ZrAgSi2 (space group P4/nmm); r2SCAN; density of states N(E) averaged over approximately EF ± 0.2 eV: 0.415 states/eV per atom; polycrystalline shear modulus in the Voigt-Reuss-Hill approximation: 76.41 GPa; modulus of elasticity (Hill average): 190.4 GPa; C11: 222.1 GPa; C12: 106.5 GPa; C13: 78.55 GPa
TiNiO3 (space group R3c); PBEsol+SOC (remark: not the ground state); magnetization M: 0.40 μ_B/atom; vs experiment: TiNiO3 (R-3): saturation moment per atom = 0.446 μB (in a saturating field, 1.5 K, pulsed-field magnetisation)
C10H22MnN4O16P4 (space group P-1), at a pressure of 7.5 GPa; vdW-DF-C09 (remark: doubtful); hole eff. mass (directional harmonic avg.): 8.117 mₑ
Ag7Pb3 (space group C2/m), at 5 GPa; r2SCAN+SOC; density of states N(E) averaged over approximately EF ± 0.2 eV: 0.291 states/eV per atom
Sr4Ca2SnGeS8 (space group C2/m); PET-OMat-S (machine-learned potential); wavenumber of the lowest-lying optical phonon at the Brillouin zone centre (negative if imaginary): -71.74 1/cm
SrCoCuZn (space group R3m); HSE06; wavenumber of the lowest-lying optical phonon at the Brillouin zone centre (negative if imaginary): 69.06 1/cm
In2Ga2SSe5 (space group Cm); rev-vdW-DF2; mean atomic volume: 24.3 Å3/atom
Bi2SbS4 (space group Imma); r2SCAN+SOC (remark: doubtful: it includes the strain energy of another functional's geometry); E_form: -0.19 eV per atom
C6H2Cl2O4 (space group P21/c); r2SCAN; hole eff. mass (directional harmonic avg.): 3.327 mₑ
triclinic CuWO4; SOGGA; density of states N(E) averaged over approximately EF ± 0.4 eV: 0.406 states/eV per atom
HfGeSn2Se8 (space group P-1); HSE06+D3(BJ) (remark: doubtful: it includes the strain energy of another functional's geometry); E_form: -0.57 eV per atom
MoC2 (space group P6/mmm), lattice fixed to that of MoB2; MS2; density of states N(E) averaged over approximately EF ± 0.2 eV: 0.727 states/eV per atom; Fermi velocity averaged over the Fermi surface: 5.767 10⁵ m/s
TaVSi6C8 (space group Pm), +3% axial strain in the [100] direction; r2SCAN; theoretical electronic band gap: 0.00 eV
AgBiSiSe4 (space group P1); TASK (remark: doubtful: the cells may differ in a second way, such as a distortion that only some of them made, so their differences needn't come from the stated change); theoretical electronic band gap: 1.56 eV
CoPd5 (space group R32), at a pressure of 12 GPa; PBEsol; volumetric strain: -5.014 %
Ba2ScTaO6 (space group P4/mmm); PBEsol; E_form: -3.27 eV per atom
ZnCdTe2 (space group P-4m2), -3% axial strain in the [110] direction; r2SCAN; mean atomic volume: 31.6 Å3/atom
C26H26I2N2S3 (space group P-1); PBEsol+D3(BJ); theoretical electronic band gap: 0.96 eV
CsNiRhCl6 (space group P-31m), +3% shear strain between [11-20] and [1-100]; HSE06; magnetization M: 0.22 μ_B/atom
BaCu2O2 (space group I41/amd), +3% strain along [001], no Poisson relaxation; rigid-ion Morse (force field) (remark: doubtful: it relaxed to a cell whose proportions differ from the given one's by over 8%); E_strain: 5.771 meV atom⁻¹; axial stress under uniaxial loading (tensile positive): 3.573 GPa
CsCuAs (space group C2/m); PET-OMAD-S (machine-learned potential); wavenumber of the lowest-lying optical phonon at the Brillouin zone centre (negative if imaginary): 34.69 1/cm
CrNi6Si (space group P4/mmm); MS0; density of states N(E) averaged over approximately EF ± 0.2 eV: 0.864 states/eV per atom; spin polarisation near the Fermi level: 1.80 %; maximum spin magnetic moment on a single atom: 2.373 Bohr magnetons
Co2Ir4GaAl (space group P4/mmm); HSE06; density of states N(E) averaged over approximately EF ± 0.2 eV: 0.239 states/eV per atom; spin polarisation near the Fermi level: 31.28 %; maximum spin magnetic moment on a single atom: 2.272 Bohr magnetons
HfSn3S6Se2 (space group C2), on the lattice of TiSn3S6Se2; PBEsol (remark: doubtful: the gap is so narrow that the bands may be crossed or inverted); theoretical Eg^dir: 0.134 eV